Calculated properties

| Formula | Space group | Case | Theory | Cell parameter a [Å] | c [Å] | ρ$_{calc}$ [g/cm³] | Average nearest-neighbour interatomic distance [Å] | Shortest bond length from Sn to its first coordination sphere [Å] | Maximum distance from Sn to its first-shell neighbors [Å] | measured |
|---|---|---|---|---|---|---|---|---|---|---|
| rhombohedral Fe$_3$Sn$_2$ | #166 | +2% uniaxial strain along [0001] | PBEsol | 5.231 | 19.83 | 8.587 | 2.565 | 2.619 | 3.022 | unstrained Fe3Sn2 (R-3m): a = 5.34, c = 19.8 Å |